r²SCAN predicts that La8Ge5Bi [I-4] has an average volume per atom of 30.4 Å3/atom.
r2SCAN+U+rVV10 predicts that CuMg9O10 [C2/m] has an average volume per atom of 9.2 Å3/atom.
r²SCAN predicts that BaNpO3 [Pm-3m] has an average volume per atom of 17.4 Å3/atom.
r2SCAN+rVV10 predicts that C6H4SBr2 [P21/c] has an average volume per atom of 14.3 Å3/atom. In the lab, C6H4SBr2 (P21/c) shows a volume of 14.62 Å³/atom (173 K, diffraction).
r²SCAN predicts that Nb5Ga3B [P63/mcm] has an average volume per atom of 15.6 Å3/atom.
optB86b-vdW gives Sb2TeSe2 [R3m] an average volume per atom of 28.9 Å3/atom. Measurements on it find a volume of 28.79 Å³/atom (diffraction).
r2SCANh predicts that Ag16Zn8MoSi7O32 [P1] has an average volume per atom of 13.3 Å3/atom.
r²SCAN gives W4Ni2C [Fd-3m] an average volume per atom of 12.7 Å3/atom.
r²SCAN predicts that CoCu3 [R-3m] has an average volume per atom of 11.3 Å3/atom.
vdW-DF-cx predicts that 4Hc-tantalum(IV) selenide has an average volume per atom of 21.3 Å3/atom. Experimentally, TaSe2 (P63mc) has a volume of 21.75 Å³/atom (diffraction).
r²SCAN gives LaCu3Si2 [P6/mmm] an average volume per atom of 16.0 Å3/atom.
r2SCAN+rVV10 gives Ba3Pd2Cu [Pnma] an average volume per atom of 30.4 Å3/atom.
r2SCAN+rVV10 gives Pb2SeBr2 [P-3m1] an average volume per atom of 32.6 Å3/atom.
r²SCAN gives SbO(PO4) [C2/c] an average volume per atom of 12.5 Å3/atom. Measurements on it find a volume of 12.35 Å³/atom (diffraction).
r²SCAN gives YPt7Sb2 [I4/mmm] an average volume per atom of 18.5 Å3/atom.
r²SCAN gives Ta3AlB8 [P6/mmm] an average volume per atom of 9.0 Å3/atom.
r2SCAN+U predicts that Magnéli phase trivanadium pentoxide [P2/c] has an average volume per atom of 10.3 Å3/atom. Experiment gives it a volume of 10.24 Å³/atom (diffraction).
HSE06 gives Sr2HfO4 [Pbam] an average volume per atom of 14.8 Å3/atom.
r²SCAN predicts that face-centered cubic elemental magnesium (without spin polarization) has an average volume per atom of 22.7 Å3/atom. As measured, Mg (P63/mmc) has a volume of 23.24 Å³/atom (diffraction).
r²SCAN predicts that AgCd2AlTe4 [I-42m] has an average volume per atom of 32.9 Å3/atom.
r2SCAN0 gives RbBa7Sr8O16 [C2/m] an average volume per atom of 18.9 Å3/atom.
PBEsol predicts that ScHf [P-6m2] has an average volume per atom of 22.2 Å3/atom.
r2SCAN+rVV10 predicts that PrLuSe3 [Pnma] has an average volume per atom of 26.7 Å3/atom. In the lab, PrLuSe3 (Cmcm) shows a volume of 25.67 Å³/atom (193 K, diffraction).
r2SCAN+rVV10 gives CsSm5Te8 [C2/m] an average volume per atom of 38.7 Å3/atom.
r²SCAN predicts that Cu3Ga [Pm-3m] has an average volume per atom of 12.1 Å3/atom.
r²SCAN predicts that Sc2NiIr5B2 [P4/mbm] has an average volume per atom of 13.1 Å3/atom.
r²SCAN gives LaPdGe [P63/mmc] an average volume per atom of 23.1 Å3/atom.
r²SCAN gives rubidium monouranate (Rb2UO4) [I4/mmm] an average volume per atom of 19.0 Å3/atom.
r²SCAN gives Er2ZnGe3 [P6/mmm] an average volume per atom of 19.8 Å3/atom.
revTPSS predicts that δ-titanium(III) nitride has an average volume per atom of 9.5 Å3/atom. When it is measured, the volume is 9.49 Å³/atom (diffraction).
r2SCAN+rVV10 predicts that CaInSb [Cmcm] has an average volume per atom of 30.7 Å3/atom.
r²SCAN gives Sr4Ru2O9 [P321] an average volume per atom of 14.5 Å3/atom.